First-principles data

Q: What does r²SCAN+D4 give for rhombohedral Bi₂Se₃?
A: The reciprocal of the direction-averaged inverse hole effective mass is 0.326 m_0, the Hill-averaged shear modulus G_H is 19.75 GPa, the modulus of elasticity (Hill average) is 49.20 GPa, the second-order elastic constant C11 is 84.81 GPa and the second-order elastic constant C12 is 24.24 GPa.
As measured, it has a hole mass of 0.12 m_e. As measured, Bi2Se3 (rhombohedral, R-3m) has a Young's modulus of 58.6 GPa (298 K, 360 nm polycrystalline (001)-oriented film on sapphire, nanoindentation).

Q: What does DFT-PBE give for IrCu₂ in P3̄m1 ((0001) biaxial strain, ε = -3%)?
A: The lattice parameter a is 2.583 angstrom, the c-axis length is 6.530 angstrom, the ρ is 14.05 g/cm3, the mean nearest-neighbour (NN) spacing is 2.561 angstrom, the shortest Cu–neighbor distance in the first coordination shell is 2.549 angstrom and the largest Cu–ligand distance in the first coordination shell is 2.684 angstrom.

Task: estimate the DFT-PBEsol result for TiNbCSi in R3m.
Answer: enthalpy of formation -0.66 eV atom⁻¹

Task: estimate the MACE-MPA-0 (machine-learned potential) result for PbHfO₃ in Pm3̄m (at the lattice parameters of PbRuO₃) (remark: without LO-TO splitting).
Answer: highest phonon wavenumber at q = 0 (without LO–TO splitting) 705 cm^-1

Task: estimate the DFT-r2SCAN result for BaPbTi₂O₆ in P4/mmm (at the lattice parameters of BaPbZr₂O₆) (remark: doubtful).
Answer: reciprocal of the direction-averaged inverse hole effective mass 1.655 m_0

Task: estimate the PW91 result for MnCo₂ in P3̄m1 (P = 2.5 GPa).
Answer: V/N 10.3 Å^3/atom

Task: estimate the DFT-PBE result for TiCo in P4/nmm.
Answer: density of states within about 0.2 eV of the Fermi energy 1.026 states/eV per atom, Fermi-surface average of v_F 2.214 10⁵ m/s, spin polarization P close to the Fermi level -28.89 % and largest atomic spin magnetic moment 1.273 μ_B

Q: What does PET-OMAD-S (machine-learned potential) give for BaCaTi₂O₆ in Fm3̄m ((110) biaxial strain, ε = +3%)?
A: The strain-induced change in total energy is 22.67 meV atom⁻¹ and the mean in-plane stress σ_∥ (positive = tensile) is 9.659 GPa.

Task: estimate the DFT-r2SCAN result for ordered Ta₀.₅Nb₀.₅Sb in Cm.
Answer: ρ 10.13 g/cm3, mean nearest-neighbour (NN) spacing 2.791 angstrom, lattice parameter a 12.79 angstrom, cell length b 3.716 angstrom, c-axis length 7.454 angstrom and β (conventional cell) 106.9 degrees

Task: estimate the PET-OMat-S (machine-learned potential) result for MoAg in P2₁/m.
Answer: Hill-averaged shear modulus G_H 54.16 GPa, modulus of elasticity (Hill average) 144.4 GPa, ν_H 0.333, longitudinal sound velocity v_l (polycrystalline) 4.630 km/s, polycrystalline transverse sound velocity 2.315 km/s and Θ_D (elastic) 302.2 K

Q: What does PBE+D3(BJ) give for TiCl₄ in P2/c ((001) biaxial strain, ε = -1.6%)?
A: The strain-induced change in total energy is 1.497 meV atom⁻¹ and the mean in-plane stress σ_∥ (positive = tensile) is -0.406 GPa.

Q: What does DFT-PBE give for K2TlIn in F-43m?
A: The compression modulus is 14 GPa.

Task: estimate the PET-OMat-S (machine-learned potential) result for hcp Co in P6₃/mmc ((0001) biaxial strain, ε = +2.4%).
Answer: strain-induced change in total energy 13.57 meV atom⁻¹ and mean in-plane stress σ_∥ (positive = tensile) 8.056 GPa

Task: estimate the r²SCAN0 result for Cr₂O₃ in R3̄c.
Answer: magnetic moment 0.00 μB per atom

Task: estimate the DFT-PBEsol result for a sheet of ordered SnS₀.₅Se₁.₅ (remark: doubtful).
Answer: conduction band minimum below the vacuum level 5.23 eV

Q: What does GFN1-xTB (tight binding) give for Ti in Im-3m?
A: The V/N is 17.7 Å^3/atom.
In experiments on it, the volume is 17.68 Å³/atom (298 K, diffraction).

Task: estimate the DFT (LDA) result for MgGe₂Sn₃O₆ in P4mm.
Answer: theoretical smallest direct gap 1.946 eV

Q: What does DFT-r2SCAN give for Na₄Fe₃ZnF₁₂ in Im3̄m?
A: The magnetic moment is 0.60 μB per atom.

Q: What does PET-OMAD-S (machine-learned potential) give for SnSiO4 in Pc (+3% biaxial strain in the (001) plane)?
A: The V/N is 18.0 Å^3/atom.

Task: estimate the PET-MAD-S 1.6 (machine-learned potential) result for ZrNb₃WC₅ in R3m.
Answer: lowest zone-center optical phonon frequency (negative if imaginary) 75.15 cm^-1

Task: estimate the mBJ result for Sn₂TiSiO₈ in I4̄m2.
Answer: electron effective mass m* 0.60 m_0

Task: estimate the DFT-PBEsol result for Ti2MoN3 in P-3m1.
Answer: lattice parameter a 2.955 angstrom, c-axis length 7.493 angstrom, ρ 6.847 g/cm3 and mean nearest-neighbour (NN) spacing 2.103 angstrom

Task: estimate the DFT-PBEsol result for SrPbTi₂O₆ in I4̄2m (P = 16 GPa).
Answer: lattice parameter a 5.374 angstrom, c-axis length 7.691 angstrom, ρ 7.275 g/cm3, mean nearest-neighbour (NN) spacing 2.042 angstrom, shortest O–neighbor distance in the first coordination shell 1.914 angstrom and largest O–ligand distance in the first coordination shell 1.923 angstrom

Q: What does DFT-PBE give for a sheet of FeSe (in-plane strain: +3%, biaxial) (remark: doubtful; without LO-TO splitting)?
A: The highest phonon wavenumber at q = 0 (without LO–TO splitting) is 310 cm^-1.